W2VSe4Te2 (P3m1) by PBEsol+SOC → magnetic moment 0.10 μB/atom
alpha-tin(II) oxide by revTPSS → density of states within about 0.4 eV of the Fermi level 0.057 states/eV per atom
Rh2PdZn3 (P4/mmm), +1% biaxial strain in the (100) plane, other dimensions held by r²SCAN+D3(BJ)-ATM → calculated band gap 0.00 eV
Rb4HClBr2 (P2/m), uniaxial strain ε = -3% along [001] by PBEsol → energy relative to the unstrained cell 1.522 meV/atom, uniaxial stress, positive in tension -0.439 GPa
BeHgSn2As4 (I-4) by PBEsol → bulk modulus 61 GPa
NiAlH6 (R-3) by HSE06 → volume 7.9 Å³/atom
IrRh2Pt (I-4m2) by PBEsol → bulk modulus 318 GPa
ordered Cd0.25Zn0.75Se (P-4m2), (110) in-plane biaxial strain of -0.75% by DD-r²SCANH → calculated band gap 2.37 eV [measured: Cd0.25Zn0.75Se (alloy, F-43m): band gap 2.46 eV (film, 15 K, photoluminescence)]